Simulation summary

Zn₂OSe (space group I4̄2d, no. 122) | HSE06 hybrid DFT | calculated minimum vertical gap between the valence and conduction bands 1.84 eV
CuPt-ordered GaAs₀.₅P₀.₅ (space group R3m, no. 160) | HSE06 hybrid DFT | calculated minimum vertical gap between the valence and conduction bands 1.81 eV | crystal density 4.71 g/cm^3 | signed distance to the hull of all other phases (positive above) 11 meV/atom [experimental value: GaAs0.5P0.5 (alloy, F-43m): smallest direct gap 2.04 eV (polycrystal, 1e+17 carriers per cm³, 300 K, electroreflectance)]
Sr₂BeSi₂O₇ (space group P4̄2₁m, no. 113) | HSE06 hybrid DFT | calculated minimum vertical gap between the valence and conduction bands 6.99 eV | calculated SOC-corrected band gap 6.80 eV
chalcopyrite MgSiAs₂ | HSE06 hybrid DFT | calculated minimum vertical gap between the valence and conduction bands 1.77 eV [experimental value: band gap 1.83 eV]
BaY₂Si₂O₇F₂ (space group P1̄, no. 2) | HSE06 hybrid DFT | calculated minimum vertical gap between the valence and conduction bands 6.93 eV
Na₂HgF₆ (space group Pnnm, no. 58) | HSE06 hybrid DFT | calculated minimum vertical gap between the valence and conduction bands 3.19 eV
double perovskite Ba₂InSbO₆ | HSE06 hybrid DFT | calculated minimum vertical gap between the valence and conduction bands 2.62 eV
CaMnGe (space group P4/nmm) | r2SCAN meta-GGA | calculated minimum vertical gap between the valence and conduction bands 0.28 eV
GaSiTe (space group R3̄m, no. 166) | HSE06 hybrid DFT | calculated minimum vertical gap between the valence and conduction bands 1.50 eV
SnGeO₃ (space group R3̄, no. 148) | HSE06+D3 | calculated minimum vertical gap between the valence and conduction bands 3.86 eV | crystal density 5.60 g/cm^3 | signed distance to the hull of all other phases (positive above) 20 meV/atom
ordered Sn₀.₅Ge₀.₅O₂ (space group P2₁/c, no. 14) | HSE06 hybrid DFT | calculated minimum vertical gap between the valence and conduction bands 3.14 eV | crystal density 6.68 g/cm^3
SrLaO₂(O₂) (space group Cm, no. 8) | HSE06 hybrid DFT | calculated minimum vertical gap between the valence and conduction bands 2.08 eV
KTiIO₆ (space group P312, no. 149) | HSE06 hybrid DFT | calculated minimum vertical gap between the valence and conduction bands 4.08 eV | crystal density 3.73 g/cm^3 | signed distance to the hull of all other phases (positive above) 18 meV/atom
CuMnVO4 (space group Cmcm) | r²SCANh | calculated minimum vertical gap between the valence and conduction bands 2.21 eV | crystal density 4.83 g/cm^3 | signed distance to the hull of all other phases (positive above) 19 meV/atom
InAl₂P₃ (space group Cc, no. 9) | r²SCAN+rVV10 | calculated minimum vertical gap between the valence and conduction bands 2.08 eV
GeVO₄ (space group I4₁/amd, no. 141) | HSE06 hybrid DFT | calculated minimum vertical gap between the valence and conduction bands 2.47 eV
AlSiSe (space group R-3m) | HSE06 hybrid DFT | calculated minimum vertical gap between the valence and conduction bands 2.38 eV
Li₃N (space group P6₃/mmc, no. 194) | HSE06+D3 | calculated minimum vertical gap between the valence and conduction bands 3.40 eV | crystal density 1.91 g/cm^3 | signed distance to the hull of all other phases (positive above) -418 meV/atom [experimental value: Li3N (P6/mmm): density 1.3 g/cm³]
La₆MoO₁₂ (space group R3̄, no. 148) | HSE06 hybrid DFT | calculated minimum vertical gap between the valence and conduction bands 3.74 eV | calculated SOC-corrected band gap 3.69 eV
BaLaCuTe₃ (space group Pnma, no. 62) | HSEsol | calculated minimum vertical gap between the valence and conduction bands 1.28 eV | crystal density 6.13 g/cm^3 | signed distance to the hull of all other phases (positive above) -14 meV/atom
Li₂ZnS₂ (space group P3m1, no. 156) | r²SCAN+rVV10 | calculated minimum vertical gap between the valence and conduction bands 2.74 eV
KSH (space group P2₁/m, no. 11) | r2SCAN meta-GGA | calculated minimum vertical gap between the valence and conduction bands 3.88 eV
Fe2GeO4 (space group Fd-3m) | r²SCANh | calculated minimum vertical gap between the valence and conduction bands 1.78 eV | crystal density 5.59 g/cm^3 | signed distance to the hull of all other phases (positive above) 7 meV/atom [experimental value: optical gap 2.3 eV (spinel, single crystal, approximate, optical absorption edge), density 5.51 g/cm³ (spinel, X-ray density, natural brunogeierite)]
CsSm2CuS4 (space group Cmcm) | HSE06 hybrid DFT (remark: 4f levels left out) | calculated minimum vertical gap between the valence and conduction bands 1.89 eV